Computed values

1. LiBeN [Pna2_1]: the learned potential PET-MAD, at its own relaxed structure and not DFT's volume in a learned potential, at its own relaxed structure 7.45 Å³ per atom, formation energy in a learned potential, at its own relaxed structures -0.855 eV per atom, energy above rivals in a learned potential, at its own relaxed structures 148 meV per atom; vs lab value: LiBeN (P21/c): volume = 8.58 Å³/atom (diffraction)
2. MnAsO4 [I41md]: the learned potential PET-OMATPES, at its own relaxed structure and not DFT's volume in a learned potential, at its own relaxed structure 9.65 Å³ per atom, formation energy in a learned potential, at its own relaxed structures -1.599 eV per atom, energy above rivals in a learned potential, at its own relaxed structures 62 meV per atom; vs lab value: MnAsO4 (P21/c): volume = 11.89 Å³/atom (293 K, diffraction)
3. Pb2PdGe2O7 [C2/c]: the learned potential PET-MAD, at its own relaxed structure and not DFT's volume in a learned potential, at its own relaxed structure 15.78 Å³ per atom, formation energy in a learned potential, at its own relaxed structures -1.415 eV per atom, energy above rivals in a learned potential, at its own relaxed structures 58 meV per atom
4. CuCrO3 [Im-3]: the learned potential PET-OMATPES, at its own relaxed structure and not DFT's volume in a learned potential, at its own relaxed structure 9.26 Å³ per atom, formation energy in a learned potential, at its own relaxed structures -1.553 eV per atom, energy above rivals in a learned potential, at its own relaxed structures 86 meV per atom
5. Tm5CuPb2 [I4/mcm]: the learned potential PET-OMat, at its own relaxed structure and not DFT's volume in a learned potential, at its own relaxed structure 26.62 Å³ per atom, formation energy in a learned potential, at its own relaxed structures -0.356 eV per atom, energy above rivals in a learned potential, at its own relaxed structures 51 meV per atom
6. Mg6Co16Si7 [Fm-3m]: the learned potential PET-OMATPES, at its own relaxed structure and not DFT's volume in a learned potential, at its own relaxed structure 12.00 Å³ per atom, formation energy in a learned potential, at its own relaxed structures -0.296 eV per atom, energy above rivals in a learned potential, at its own relaxed structures -32 meV per atom
7. Tl3Fe3Ga2O11 [P321]: the learned potential PET-OMATPES, at its own relaxed structure and not DFT's volume in a learned potential, at its own relaxed structure 14.47 Å³ per atom, formation energy in a learned potential, at its own relaxed structures -1.286 eV per atom, energy above rivals in a learned potential, at its own relaxed structures 112 meV per atom
8. LiMnRe3O12 [P1]: the learned potential PET-OMATPES, at its own relaxed structure and not DFT's volume in a learned potential, at its own relaxed structure 20.62 Å³ per atom, formation energy in a learned potential, at its own relaxed structures -1.788 eV per atom, energy above rivals in a learned potential, at its own relaxed structures 19 meV per atom
9. MnRuRhAs [P4/nmm]: the learned potential PET-OMATPES, at its own relaxed structure and not DFT's volume in a learned potential, at its own relaxed structure 13.85 Å³ per atom, formation energy in a learned potential, at its own relaxed structures -0.355 eV per atom, energy above rivals in a learned potential, at its own relaxed structures 81 meV per atom
10. ThOF2 [P63/mmc]: the learned potential PET-MAD, at its own relaxed structure and not DFT's volume in a learned potential, at its own relaxed structure 12.93 Å³ per atom, formation energy in a learned potential, at its own relaxed structures -4.362 eV per atom, energy above rivals in a learned potential, at its own relaxed structures -2 meV per atom; vs lab value: ThOF2 (phase not stated): formation enthalpy = -398.8 kcal/mol
11. Ti2Co3Be [P6_3/mmc]: the learned potential PET-OMATPES, at its own relaxed structure and not DFT's volume in a learned potential, at its own relaxed structure 11.47 Å³ per atom, formation energy in a learned potential, at its own relaxed structures -0.302 eV per atom, energy above rivals in a learned potential, at its own relaxed structures 88 meV per atom
12. Re5Ir [R-3]: the learned potential PET-MAD, at its own relaxed structure and not DFT's volume in a learned potential, at its own relaxed structure 14.59 Å³ per atom, formation energy in a learned potential, at its own relaxed structures -0.051 eV per atom, energy above rivals in a learned potential, at its own relaxed structures 82 meV per atom
13. Ta7WBTe [Cmcm]: the learned potential PET-MAD, at its own relaxed structure and not DFT's volume in a learned potential, at its own relaxed structure 17.44 Å³ per atom, formation energy in a learned potential, at its own relaxed structures -0.240 eV per atom, energy above rivals in a learned potential, at its own relaxed structures 51 meV per atom
14. Cr2SiO4 [Fddd]: the learned potential PET-OMATPES, at its own relaxed structure and not DFT's volume in a learned potential, at its own relaxed structure 11.23 Å³ per atom, formation energy in a learned potential, at its own relaxed structures -2.342 eV per atom, energy above rivals in a learned potential, at its own relaxed structures 124 meV per atom; vs lab value: volume = 10.89 Å³/atom (diffraction)
15. CoBe2 [P63/mmc]: the learned potential PET-OMATPES, at its own relaxed structure and not DFT's volume in a learned potential, at its own relaxed structure 8.26 Å³ per atom, formation energy in a learned potential, at its own relaxed structures -0.221 eV per atom, energy above rivals in a learned potential, at its own relaxed structures 25 meV per atom
16. Cs2NiSnCl6 [Fm-3m]: the learned potential PET-OMATPES, at its own relaxed structure and not DFT's volume in a learned potential, at its own relaxed structure 28.42 Å³ per atom, formation energy in a learned potential, at its own relaxed structures -1.597 eV per atom, energy above rivals in a learned potential, at its own relaxed structures 36 meV per atom
17. NaCaLaSb2 [Cmc2_1]: the learned potential PET-MAD, at its own relaxed structure and not DFT's volume in a learned potential, at its own relaxed structure 31.20 Å³ per atom, formation energy in a learned potential, at its own relaxed structures -1.108 eV per atom, energy above rivals in a learned potential, at its own relaxed structures 81 meV per atom
18. Cs2Pr2Mg4Bi7 [R-3m]: the learned potential PET-OMat, at its own relaxed structure and not DFT's volume in a learned potential, at its own relaxed structure 37.74 Å³ per atom, formation energy in a learned potential, at its own relaxed structures -0.449 eV per atom, energy above rivals in a learned potential, at its own relaxed structures 47 meV per atom
19. Zr6Be16Ge7 [P-6]: the learned potential PET-MAD, at its own relaxed structure and not DFT's volume in a learned potential, at its own relaxed structure 12.82 Å³ per atom, formation energy in a learned potential, at its own relaxed structures -0.373 eV per atom, energy above rivals in a learned potential, at its own relaxed structures 85 meV per atom
20. NbV4C4 [I4/m]: the learned potential PET-OMATPES, at its own relaxed structure and not DFT's volume in a learned potential, at its own relaxed structure 10.43 Å³ per atom, formation energy in a learned potential, at its own relaxed structures -0.563 eV per atom, energy above rivals in a learned potential, at its own relaxed structures 50 meV per atom
21. Ca5La3As6 [R3]: the learned potential PET-MAD, at its own relaxed structure and not DFT's volume in a learned potential, at its own relaxed structure 26.91 Å³ per atom, formation energy in a learned potential, at its own relaxed structures -1.513 eV per atom, energy above rivals in a learned potential, at its own relaxed structures 10 meV per atom
22. Mn2Tl15S3 [R-3m]: the learned potential PET-OMATPES, at its own relaxed structure and not DFT's volume in a learned potential, at its own relaxed structure 27.59 Å³ per atom, formation energy in a learned potential, at its own relaxed structures -0.263 eV per atom, energy above rivals in a learned potential, at its own relaxed structures 18 meV per atom
23. Cs2Co3As4 [Ibam]: the learned potential PET-OMATPES, at its own relaxed structure and not DFT's volume in a learned potential, at its own relaxed structure 24.36 Å³ per atom, formation energy in a learned potential, at its own relaxed structures -0.328 eV per atom, energy above rivals in a learned potential, at its own relaxed structures 93 meV per atom
24. Cs3CaAu5 [I4/mcm]: the learned potential PET-MAD, at its own relaxed structure and not DFT's volume in a learned potential, at its own relaxed structure 38.46 Å³ per atom, formation energy in a learned potential, at its own relaxed structures -0.244 eV per atom, energy above rivals in a learned potential, at its own relaxed structures 239 meV per atom
25. NaSb4F13 [P1]: the learned potential PET-MAD, at its own relaxed structure and not DFT's volume in a learned potential, at its own relaxed structure 15.64 Å³ per atom, formation energy in a learned potential, at its own relaxed structures -2.481 eV per atom, energy above rivals in a learned potential, at its own relaxed structures 76 meV per atom
26. Na3AsF6 [Aem2]: the learned potential PET-MAD, at its own relaxed structure and not DFT's volume in a learned potential, at its own relaxed structure 14.06 Å³ per atom, formation energy in a learned potential, at its own relaxed structures -2.671 eV per atom, energy above rivals in a learned potential, at its own relaxed structures 25 meV per atom
27. NaFe2OF5 [Imm2]: the learned potential PET-OMATPES, at its own relaxed structure and not DFT's volume in a learned potential, at its own relaxed structure 12.49 Å³ per atom, formation energy in a learned potential, at its own relaxed structures -2.439 eV per atom, energy above rivals in a learned potential, at its own relaxed structures 62 meV per atom
28. Mg2Ru3Rh3B4 [P6/mmm]: the learned potential PET-MAD, at its own relaxed structure and not DFT's volume in a learned potential, at its own relaxed structure 12.57 Å³ per atom, formation energy in a learned potential, at its own relaxed structures -0.366 eV per atom, energy above rivals in a learned potential, at its own relaxed structures 145 meV per atom
29. MnRh2TiTe6 [P-31c]: the learned potential PET-OMATPES, at its own relaxed structure and not DFT's volume in a learned potential, at its own relaxed structure 25.40 Å³ per atom, formation energy in a learned potential, at its own relaxed structures -0.595 eV per atom, energy above rivals in a learned potential, at its own relaxed structures 32 meV per atom
30. Ba2Sm5Sb9 [C2/m]: the learned potential PET-OMat, at its own relaxed structure and not DFT's volume in a learned potential, at its own relaxed structure 33.74 Å³ per atom, formation energy in a learned potential, at its own relaxed structures -0.909 eV per atom, energy above rivals in a learned potential, at its own relaxed structures 91 meV per atom
31. Sr3Ca2Fe3O12 [R3]: the learned potential PET-OMATPES, at its own relaxed structure and not DFT's volume in a learned potential, at its own relaxed structure 12.63 Å³ per atom, formation energy in a learned potential, at its own relaxed structures -2.339 eV per atom, energy above rivals in a learned potential, at its own relaxed structures 3 meV per atom
32. TiMn6Sn6 [P6/mmm]: the learned potential PET-OMATPES, at its own relaxed structure and not DFT's volume in a learned potential, at its own relaxed structure 19.61 Å³ per atom, formation energy in a learned potential, at its own relaxed structures 0.051 eV per atom, energy above rivals in a learned potential, at its own relaxed structures 222 meV per atom